Calculated properties

| formula | symmetry | system | theory | remark | result | experiment |
|---|---|---|---|---|---|---|
| BaHfN2 | R3m | (11-20) facet, 3.6 Å thin film | optB88-vdW | - | calculated bandgap 1.0 eV | bulk BaHfN2 (P4/nmm): band gap 2.17 eV (polycrystal, optical absorption edge) |
| Cd2ZnS2Se | Imm2 | (010) facet, 4.1 Å thin film | PW91 | - | E_vac − E_VBM 5.6 eV | - |
| Ga2AlAs3 | Imm2 | (010) facet, 18.1 Å thin film | r2SCAN meta-GGA | - | surface energy γ 0.7 J/m^2 | - |
| TaZrN | P31m | - | MACE-MPA-0 (machine-learned potential) | - | V/N 15 Å^3/atom | - |
| MnPSe3 | C2/m | - | rVV10 | not the ground state | total magnetic moment per atom 1.0 Bohr magnetons per atom | - |
| Al2NP | R-3m | (11-20) facet, 6.3 Å thin film | DFT (PBEsol) | - | WF 4.4 eV | - |
| GeSi13 | R3m | neutral V_Si defect (site 10 of 13), supercell size: 42 atoms | DFT (PBE) | doubtful | total spin magnetic moment of the cell 0.117 μ_B; highest spin moment of any atom 0.013 μ_B | - |
| vacancy-ordered double perovskite Rb2TiCl6 | - | (111) facet, 22.8 Å thin film | DFT-LDA | doubtful: it includes the strain energy of another functional's geometry | surface energy γ 0.2 J/m^2 | - |
| Sb2STe2 | R3m | sheet, 2 layers | PBE+D3(BJ) | - | energy of cleavage 0.5 J/m^2 | - |
| YNiRh4 | Cmmm | - | DFT (PBEsol) | - | mean Rh–neighbor distance (6 nearest neighbors) 2.568 Å | - |
| SnGeTe2 | Cm | (010) surface, 6.4 Å film | PET-OMat-S (machine-learned potential) | - | surface energy γ 0.3 J/m^2 | - |
| MgHgSeTe | Cm | - | PET-OMat-S (machine-learned potential) | - | V/N 32 Å^3/atom | - |